First-principles data

In3GaSe4 (P3m1) (-1.5% uniaxial strain along [1-100]) was studied in PBE+D3(BJ), where its average transverse strain equals 0.370 %.
Zr3Si3N8 (R-3m) was studied in PBEsol, where its density of states within about 0.4 eV of the Fermi energy equals 0.091 states/eV per atom.
Within SevenNet-0 (machine-learned potential), MgMnSe2 (I41/amd) (remark: without LO-TO splitting) is found to have a top zone-centre optical mode of 238 cm-1.
Within RPBE, A15 triniobium aluminide (Pm-3n, #223) is found to have a density of states within about 0.2 eV of the Fermi energy of 1.458 states/eV per atom.
tetragonal GeSb2Se2Te2 (I-4m2, #119) (at 2 GPa) was studied in r2SCAN, where its volume equals 27 Å³ per atom.
MoSSe (P-3m1) was studied in PBE+D3(BJ) (remark: without LO-TO splitting), where its top zone-centre optical mode equals 441 cm-1. As measured, MoSSe (Janus 2H-type monolayer, P3m1) has a highest zone-centre phonon of 444 cm⁻¹ (monolayer, 10 K, Raman).
Within MACE-MPA-0 (machine-learned potential), trigonal Zn6SSe4Te (P3m1, #156) is found to have a volume of 24 Å³ per atom.
Within PBE, a two-dimensional crystal of LaYGeI2 is found to have a lattice parameter along the a axis of 4.370 Å, an average nearest-neighbor distance of 3.089 Å, a thickness t measured between outermost atomic centres of 7.317 Å, a d_min(Y–first shell) of 2.956 Å and a longest center-to-vertex distance in the Y coordination polyhedron of 3.188 Å.
monoclinic ordered WSe1.25S0.75 (Cm, #8) (-1.2% biaxial strain in the (100) plane) was studied in HSE06+D3(BJ), where its computed direct band gap equals 1.771 eV.
Within rev-vdW-DF2, trigonal VMoSeTe3 (P-3m1, #164) is found to have a volume of 24 Å³ per atom.
Within PBEsol, orthorhombic Cd2TiO4 (Pbam, #55) is found to have a direction-averaged hole mass m_h (harmonic mean) of 1.145 m_0.
CuTlSe2 (I-42d) (-2.25% biaxial strain in the (110) plane, other dimensions held) was studied in PBEsol, where its E_strained − E_unstrained equals 11.21 meV/atom and its average in-plane stress (σ_xx + σ_yy)/2 (tensile > 0) equals -3.205 GPa.
Within r2SCAN, monoclinic ordered Ba0.5Sr0.5InAs (Pm, #6) (on the lattice of BaSrAl2As2) is found to have a computed band gap of 0.0 eV.
Within GFN1-xTB (tight binding), trigonal ordered WS1.75Se0.25 (P3m1, #156) (+3.6% shear strain between [1-100] and [0001]) is found to have a computed band gap of 1.2 eV.
NbV3O8 (P2/m) was studied in PBEsol, where its ΔH_f equals -2.6 eV/atom.
half-Heusler LuNiBi (F-43m, #216) was studied in PBEsol, where its K_0 equals 96 GPa.
Within PBE+D4, hexagonal ordered InGa0.5Al0.5O3 (P-6m2, #187) is found to have an effective mass of electrons of 0.23 m_0.
Within PET-MAD-S 1.6 (machine-learned potential), monoclinic GaBNP (Cm, #8) is found to have a ΔH_f of -0.2 eV/atom.
Within PBEsol, tetragonal LiAlTi2O6 (P4/mmm, #123) is found to have a volume of 11 Å³ per atom.
cubic strontium disilicide (P4_132, #213) was studied in PBEsol, where its volume equals 23 Å³ per atom. Experiment gives SrSi2 (P4132) a volume of 23.26 Å³/atom (diffraction).
Within r2SCAN+D3(BJ), cubic ordered CsI0.75Br0.25 (Im-3m, #229) is found to have a computed direct band gap of 4.419 eV.
orthorhombic zirconium orthogermanate (Cmmm, #65) was studied in PBE, where its direction-averaged hole mass m_h (harmonic mean) equals 1.769 m_0, its Voigt–Reuss–Hill shear modulus equals 102.3 GPa, its E_Hill equals 261.8 GPa, its Hill-averaged Poisson ratio equals 0.280 and its longitudinal acoustic velocity (polycrystalline average) equals 7.804 km/s.
Within PBEsol, tetragonal ordered Cd0.25Zn0.25Hg0.5Te (P-42m, #111) (+3% uniaxial strain along [001], other dimensions held) (remark: without LO-TO splitting) is found to have a top zone-centre optical mode of 158 cm-1.
InGa3Se2S2 (P3m1) (-1.5% uniaxial strain along [1-100]) was studied in MACE-MPA-0+D3(BJ) (machine-learned potential), where its wavenumber of the lowest-lying optical phonon at the Brillouin zone centre (negative if imaginary) equals 24.58 cm-1.